First-principles data

1. SnGa2MoTa8 in P-3m1: r2SCAN energy of formation 0.04 eV/atom
2. SnLuSe in P4/nmm: rev-vdW-DF2 energy of formation -1.11 eV/atom
3. TaNaO3 in R-3c: HSE06 energy of formation -2.73 eV/atom; vs expt.: TaNaO3 (orthorhombic perovskite, Pnma): formation enthalpy -1378 kJ/mol (powder, 298 K, oxide melt solution calorimetry with thermochemical cycle)
4. In2Lu4O9 in P-3c1: HSE06 energy of formation -2.94 eV/atom
5. VN in P63/mmc: r2SCAN energy of formation -1.25 eV/atom; vs expt.: VN (cubic, Fm-3m): formation enthalpy -217 kJ/mol, or -1.12 eV/atom
6. Sn2MgF6 in Pmn21: r2SCAN+rVV10 energy of formation -2.89 eV/atom
7. Sn3PtS8 in P4332: HSE06+D3 energy of formation -0.51 eV/atom
8. Hg2BeTe3 in Imm2: r2SCAN energy of formation -0.26 eV/atom
9. Ta3TiC2N2 in R-3m: PBEsol energy of formation -1.09 eV/atom
10. SnP in Cmcm: r2SCAN energy of formation 0.11 eV/atom
11. Sc5As4Se in Immm: r2SCAN energy of formation -1.68 eV/atom
12. WSrSiN4 in Pca21: r2SCAN energy of formation -1.08 eV/atom
13. ordered InGeSiAs0.2P0.8 in Pmn21: r2SCAN+rVV10 energy of formation -0.15 eV/atom
14. NiCo2Si6 in P-3m1: r2SCAN energy of formation -0.42 eV/atom
15. Li2O2 in P-6m2: r2SCAN energy of formation -1.50 eV/atom; vs expt.: Li2O2 (P63/mmc): formation enthalpy -151.7 kcal/mol (298 K)
16. SbTe in R-3m: r2SCAN+D4 energy of formation -0.04 eV/atom